First-principles data

PBEsol run on zircon-type LuPO4 (space group I4_1/amd, No. 141), neutral vacant O site (Va_O), 36-atom cell finished: calculated widest gap near the Fermi level = 4.299 eV, calculated gap between filled and empty levels = 4.299 eV; vs lab value: undoped LuPO4 (I41/amd): band gap = 8.3 eV
PBEsol run on AgTlTe (space group Pnma, No. 62), substitutional Bi impurity at the Te site (Bi_Te), 1 in 8 finished: calculated widest gap near the Fermi level = 0.238 eV, calculated gap between filled and empty levels = 0.000 eV
HSE06@PBE run on Ge3Si3N8 (space group Pm) finished: calculated widest gap near the Fermi level = 4.679 eV, calculated gap between filled and empty levels = 4.679 eV
GFN1-xTB (tight binding) run on SiC (space group P3m1, No. 156), substitutional N impurity at the C site (N_C) (site 4 of 5), 20% N finished: calculated widest gap near the Fermi level = 1.946 eV, calculated gap between filled and empty levels = 0.000 eV; vs lab value: undoped SiC (4H, P63mc): band gap = 3.2 eV (298 K)
PBE+D3 run on wurtzite GaN (space group P63mc), neutral N interstitial, 36-atom cell finished: calculated widest gap near the Fermi level = 0.399 eV, calculated gap between filled and empty levels = 0.000 eV; vs lab value: undoped GaN (2H, P63mc): band gap = 3.4 eV
HSE06@PBE run on 3R-MoS2 (space group R3m, No. 160), under +1.5% of biaxial strain in the (0001) plane finished: calculated widest gap near the Fermi level = 1.148 eV, calculated gap between filled and empty levels = 1.148 eV
MS2 run on GeSi5C6 (space group P3m1, No. 156), neutral vacant Si site (Va_Si) (site 3 of 5), 48-atom cell (remark: doubtful) finished: calculated widest gap near the Fermi level = 0.564 eV
PBE+D3(BJ) run on ReSSe (space group P-1, No. 2), substitutional Cl impurity at the S site (Cl_S) (site 1 of 2), 25% Cl finished: calculated widest gap near the Fermi level = 0.720 eV, calculated gap between filled and empty levels = 0.000 eV; vs lab value: undoped ReSSe (alloy, P-1): optical gap = 1.39 eV (exciton peak in optical absorption)
r²SCAN+D3(BJ) run on ordered GaP0.875As0.125 (space group F-43m, No. 216) finished: calculated widest gap near the Fermi level = 1.766 eV, calculated gap between filled and empty levels = 1.766 eV
PBE run on Al2InGaSe4, sheet finished: calculated widest gap near the Fermi level = 2.025 eV, calculated gap between filled and empty levels = 2.025 eV
HSEsol run on ordered W0.5Mo0.5S2 (space group P-3m1, No. 164), neutral Mo antisite on the W site (Mo_W), 48-atom cell finished: calculated widest gap near the Fermi level = 1.329 eV, calculated gap between filled and empty levels = 1.329 eV; vs lab value: undoped W0.5Mo0.5S2 (alloy, P63/mmc): band gap = 1.4 eV (photoluminescence at ambient conditions)
PBEsol run on GeSi2N4 (space group Pm, No. 6), substitutional C impurity at the N site (C_N) (site 4 of 8), 12.5% C finished: calculated widest gap near the Fermi level = 2.577 eV, calculated gap between filled and empty levels = 0.000 eV
HSE06@PBE run on HfZr3O8 (space group P-42m), neutral Zr vacancy (site 1 of 2), 24-atom cell finished: calculated widest gap near the Fermi level = 3.230 eV, calculated gap between filled and empty levels = 1.620 eV, net spin moment of the cell = 4 μB, largest spin moment on one atom = 0.410 μB
PBE run on ordered In0.5Al1.5O3 (space group R3, No. 146), neutral Li interstitial (Li_i), 40-atom cell finished: calculated widest gap near the Fermi level = 3.290 eV, calculated gap between filled and empty levels = 0.000 eV
PBE run on Sb2SeTe2, substitutional P impurity at the Se site (P_Se) in a sheet, 14.3% P finished: calculated widest gap near the Fermi level = 0.792 eV, calculated gap between filled and empty levels = 0.000 eV
r²SCANh run on ordered W0.5Mo0.5O2 (space group P-6m2, No. 187), neutral vacant O site (Va_O) (next to 3 W), 24-atom cell finished: calculated widest gap near the Fermi level = 0.564 eV, calculated gap between filled and empty levels = 0.564 eV
AM05 run on Sc2H3P3O9 (space group P63/m) finished: calculated widest gap near the Fermi level = 4.619 eV, calculated gap between filled and empty levels = 4.619 eV
PBE+D3 run on In3Ga4P5As2 (space group Cm, No. 8) finished: calculated widest gap near the Fermi level = 0.680 eV, calculated gap between filled and empty levels = 0.680 eV
r2SCAN run on GaAl5P6 (space group P1) finished: calculated widest gap near the Fermi level = 1.912 eV, calculated gap between filled and empty levels = 1.912 eV
r²SCAN+rVV10 run on alpha-Bi2Se3 finished: calculated widest gap near the Fermi level = 0.381 eV, calculated gap between filled and empty levels = 0.381 eV; vs lab value: band gap = 0.28 eV (tetradymite type)
PBE run on zinc-blende CuCl (space group F-43m, No. 216) finished: calculated widest gap near the Fermi level = 0.531 eV, calculated gap between filled and empty levels = 0.531 eV; vs lab value: band gap = 3.4 eV (direct)
r2SCAN run on Ca6SnGeO2 (space group Fm-3m, No. 225), substitutional P impurity at the Ge site (P_Ge), 1 in 4 finished: calculated widest gap near the Fermi level = 0.208 eV, calculated gap between filled and empty levels = 0.000 eV
PBE0@PBE run on HfSiC2 (space group P6_3mc, No. 186), neutral Si antisite on the C site (Si_C) (next to 1 Hf and 3 Si), 32-atom cell finished: calculated widest gap near the Fermi level = 1.999 eV, calculated gap between filled and empty levels = 1.999 eV
LDA run on TlScS2 (space group P63/mmc), under +1% of biaxial strain in the (0001) plane finished: calculated widest gap near the Fermi level = 0.683 eV, calculated gap between filled and empty levels = 0.683 eV; vs lab value: unstrained TlScS2 (P63/mmc): band gap = 1.51 eV (optical)